Computed values

With DFT-r2SCAN, we obtain for Zn2BeMnO4 (space group I-42m, no. 121) a volume of 11 Å³ per atom.
With GAM, we obtain for PbAl2Co2Si (space group Imma, no. 74) a volume of 15 Å³ per atom.
Calculations on Ti2CO (space group R3m, no. 160) with LDA+U yield a volume of 10 Å³ per atom.
Calculations on Zn2Rb2H4ClF (space group I4/mmm, no. 139) with DFT-r2SCAN yield a volume of 15 Å³ per atom.
Calculations on Ge with r2SCAN+D3(BJ) yield a volume of 23 Å³ per atom. As measured, Ge (Fd-3m) has a volume of 22.63 Å³/atom (298 K, diffraction).
With r2SCAN+D3(BJ), we obtain for LiI (space group P-3m1, no. 164) (under uniaxial strain of -1% in the [1-100] direction) a volume of 32 Å³ per atom. When unstrained LiI (Fm-3m) is measured, the volume is 27.00 Å³/atom (diffraction).
Calculations on marcasite FeTe2 (space group Pnnm, no. 58) (external pressure of 4.5 GPa) with mBEEF yield a volume of 20 Å³ per atom. Experiment gives FeTe2 (Pnnm) at ambient pressure a volume of 21.44 Å³/atom (diffraction).
With Stillinger-Weber (force field), we obtain for CdHg3Se2Te2 (space group R3m, no. 160) a volume of 31 Å³ per atom.
Calculations on Al2AgKS4 (space group I-42m, no. 121) with DFT-HSE06 yield a volume of 24 Å³ per atom.
With DFT-PBEsol, we obtain for Cd4RhSc (space group F-43m, no. 216) a volume of 19 Å³ per atom.
Calculations on B3PAsSb (space group P3m1, no. 156) ((0001)-plane biaxial strain: -2.25%) with MS-B86bl yield a volume of 14 Å³ per atom.
With DFT-r2SCAN, we obtain for Bi2Mg2RbK (space group P4mm, no. 99) a volume of 35 Å³ per atom.